As measured, ClRb (Fm-3m) has a highest zone-centre phonon of 118 cm⁻¹ (film, far-infrared transmission). We ran PBEsol on rock-salt ClRb (+3% biaxial (001) strain at constant perpendicular cell length) (remark: without LO-TO splitting) and found that its highest phonon wavenumber at q = 0 (without LO–TO splitting) is 117 cm^-1.

We ran MACE-MPA-0+D3(BJ) (machine-learned potential) on rhombohedral ordered In0.5Ga0.5S [R3m] (biaxial ε_∥ = -1%, (0001) plane) and found that its lowest zone-center optical phonon frequency (negative if imaginary) is 64.84 cm^-1.

We ran PBEsol on Y2TaNbO8 [C2] (+2.4% biaxial strain in the (010) plane, other dimensions held) (remark: doubtful) and found that its conduction-band effective mass is 3.48 m_e.

When orthorhombic ordered Ga0.5Al0.5Sb0.25As0.75 [Amm2] (under uniaxial strain of +1.5% in the [010] direction) is calculated with PBEsol, the average volume per atom is 24 A^3/atom.

We ran PET-OMat-S (machine-learned potential) on orthorhombic B4Co2Mo [Immm] ([001] axis strained by -3%, remaining dimensions unchanged) and found that its strain energy is 15.62 meV atom⁻¹ and its applied uniaxial stress (σ > 0 for tension) is -21.05 GPa.

We ran PBE+U on monoclinic Ba2F9FeIn [P21] and found that its a-axis lattice constant is 6.009 Å, its unit-cell edge length b is 7.930 Å, its unit cell dimension c is 9.162 Å and its lattice angle β of the conventional cell is 92.90 °.

When monoclinic ordered Ga0.5Al0.5As [Cm] (biaxial ε_∥ = -1%, (001) plane) is calculated with r2SCAN, the harmonic average of the effective mass of holes over crystal directions is 0.254 m_e, the strain energy is 2.154 meV atom⁻¹ and the average of the two in-plane principal stresses (tension taken as positive) is -1.480 GPa.

When LaPtSn [F-43m] is calculated with PBEsol, the heat of formation is -0.9 eV/atom.

When orthorhombic AlAs3Ga2 [Imm2] (biaxial ε_∥ = +1.6%, (001) plane) is calculated with PBEsol, the maximum distance from Al to its first-shell neighbors is 2.474 Å and the lattice strain Δd/d_0 of the (001) planes is -1.568 %.

When orthorhombic CaF4Mg [Cmmm] ([100] axis strained by +3.6%, remaining dimensions unchanged) is calculated with LDA, the computed electronic band gap is 6.4 eV.

We ran MACE-MPA-0 (machine-learned potential) on monoclinic Al4As5B2P [Cm] and found that its Voigt–Reuss–Hill shear modulus is 33.66 GPa, its polycrystalline Young's modulus (Hill) is 88.13 GPa, its VRH Poisson's ratio is 0.309, its empirically predicted hardness H_V is 5.083 GPa, its longitudinal sound velocity v_l (polycrystalline) is 5.688 km/s and its transverse wave speed c_T in a polycrystalline solid is 2.991 km/s.

When tetragonal CaCu2Se4Sn [I-42m] is calculated with PET-OMAD-S+D3(BJ) (machine-learned potential) (remark: doubtful: it relaxed to a cell whose proportions differ from the given one's by over 8%), the average volume per atom is 24 A^3/atom.

We ran PBE on WTi2VO8 [Pmmm] (-1% uniaxial strain along [100]) and found that its maximum distance from O to its first-shell neighbors is 2.033 Å and its mean lateral strain ε_lat is 0.325 %.

When hcp Au [P63/mmc] (+1.6% biaxial strain in the (11-20) plane, other dimensions held) is calculated with PBE+D3, the mean Fermi speed is 12.27 10⁵ m/s and the average of the two in-plane principal stresses (tension taken as positive) is 4.253 GPa.

When orthorhombic ordered Ge0.5Si0.5O2 [Cmmm] (shear strain of +1.12% between the [001] and [100] directions) is calculated with rigid-ion Morse (force field), the strain energy is 0.744 meV atom⁻¹ and the shear stress is 2.401 GPa.

When Hf2SSe3 [P3m1] is calculated with PBE+D3(BJ), the lowest zone-center optical phonon frequency (negative if imaginary) is 23.68 cm^-1.